In experiments on undoped AgAlSe2 (I-42d), the band gap is 2.55 eV. DFT-HSE06 gives Ge substituting for Se (GeSe) in chalcopyrite AgAlSe2 (sublattice concentration 1/16) a computed largest energy gap near the Fermi level of 1.116 eV and a computed energy gap between occupied and unoccupied states of 1.116 eV.
vdW-DF3-opt2 predicts that InGa3S4 [No. 160] has a computed largest energy gap near the Fermi level of 1.058 eV and a computed energy gap between occupied and unoccupied states of 1.058 eV.
HISS gives K2H2AlOF5 [No. 63] a computed largest energy gap near the Fermi level of 9.209 eV and a computed energy gap between occupied and unoccupied states of 9.209 eV.
In the lab, undoped ZnSe0.5Te0.5 (alloy, F-43m) shows a band gap of 2.12 eV. r²SCAN+D4+SOC gives I substituting for Se (ISe) (site 2 of 2) in Zn2SeTe [No. 8] (12.5% I doping) a computed largest energy gap near the Fermi level of 1.391 eV and a computed energy gap between occupied and unoccupied states of 0.000 eV.
In experiments on undoped Li2MnSnSe4 (orthorhombic), the band gap is 2.03 eV. CAM-B3LYP predicts that Ag substituting for Mn (AgMn) in Li2MnSnSe4 [No. 82] (sublattice concentration 1/4) has a computed largest energy gap near the Fermi level of 2.411 eV, a computed energy gap between occupied and unoccupied states of 0.000 eV and a largest local magnetic moment (spin contribution) of 4.503 μB.
When undoped MgTi2O5 (Cmcm) is measured, the band gap is 3.6 eV (298 K). MS1 gives Ga substituting for Mg (GaMg) in karrooite (MgTi2O5) [No. 63] (sublattice concentration 1/6) a computed largest energy gap near the Fermi level of 3.293 eV and a computed energy gap between occupied and unoccupied states of 0.000 eV.
MS-B86bl predicts that InSiTe3 [No. 162] has a computed largest energy gap near the Fermi level of 0.543 eV and a computed energy gap between occupied and unoccupied states of 0.543 eV.
DFT-HSE06 predicts that W substituting for vanadium (W(V)) in Cs2AgVS4 [No. 70] (sublattice concentration 1/4) has a computed largest energy gap near the Fermi level of 1.863 eV, a computed energy gap between occupied and unoccupied states of 0.473 eV, a total spin magnetic moment of the cell of 1 μB and a largest local magnetic moment (spin contribution) of 0.526 μB.